Calculated properties

PET-OMat-S (machine-learned potential) gives Tc2As3P5 (P1) (remark: without LO-TO splitting) a highest zone-center phonon of 434 cm⁻¹. PET-OMat-S (machine-learned potential) gives BaAgBi (P6_3/mmc) (remark: without LO-TO splitting) a highest zone-center phonon of 115 cm⁻¹. SevenNet-0 (machine-learned potential) predicts that Y5SbP4 (Immm) (remark: without LO-TO splitting) has a highest zone-center phonon of 294 cm⁻¹. PET-MAD-S 1.6 (machine-learned potential) predicts that L12 Ni3Sn (Pm-3m) (+3% biaxial strain in the (001) plane) (remark: without LO-TO splitting) has a highest zone-center phonon of 245 cm⁻¹. DFT-LDA predicts that Ir3Co (Pm-3m) (remark: without LO-TO splitting) has a highest zone-center phonon of 206 cm⁻¹. HSE06+D3(BJ) predicts that Bi3SbSe2Te4 (R3m) (remark: without LO-TO splitting) has a highest zone-center phonon of 185 cm⁻¹. DFT (r2SCAN) predicts that HgAg2SiS4 (I-42m) (remark: without LO-TO splitting) has a highest zone-center phonon of 504 cm⁻¹. DFT (PBEsol) predicts that Ba2Ga3Si (P6/mmm) ((11-20)-plane biaxial strain: -3%) (remark: without LO-TO splitting) has a highest zone-center phonon of 343 cm⁻¹. PET-OMAD-S (machine-learned potential) predicts that Sc2RuIn (P4/mmm) (at 3 gigapascals) (remark: without LO-TO splitting) has a highest zone-center phonon of 304 cm⁻¹. PET-OMAD-S (machine-learned potential) predicts that SrBiAsO6 (P312) ((0001)-plane biaxial strain: +2.4%) (remark: without LO-TO splitting) has a highest zone-center phonon of 619 cm⁻¹. SevenNet-l3i5 (machine-learned potential) predicts that La2RhGa (Amm2) (remark: doubtful: it relaxed to a cell whose proportions differ from the given one's by over 8%; without LO-TO splitting) has a highest zone-center phonon of 163 cm⁻¹. In the lab, unstrained HfSiO4 (I41/amd) shows a highest zone-centre phonon of 1018 cm⁻¹ (Raman spectroscopy). DFT (PBEsol) gives HfSiO4 (I4_1/amd) (+1.5% shear deformation between [110] and [001]) (remark: without LO-TO splitting) a highest zone-center phonon of 1017 cm⁻¹. DFT (PBEsol) gives InAl4Sb5 (I-4) (remark: without LO-TO splitting) a highest zone-center phonon of 308 cm⁻¹. WC gives Sr2Ge (Fm-3m) (remark: without LO-TO splitting) a highest zone-center phonon of 119 cm⁻¹. PET-OMat-S (machine-learned potential) gives Zr2CoSi2 (C2/m) (uniaxial strain ∥ [100]: -1%) (remark: without LO-TO splitting) a highest zone-center phonon of 409 cm⁻¹. r2SCAN+D3(BJ) predicts that LaF2Cl (R-3m) (remark: without LO-TO splitting) has a highest zone-center phonon of 384 cm⁻¹.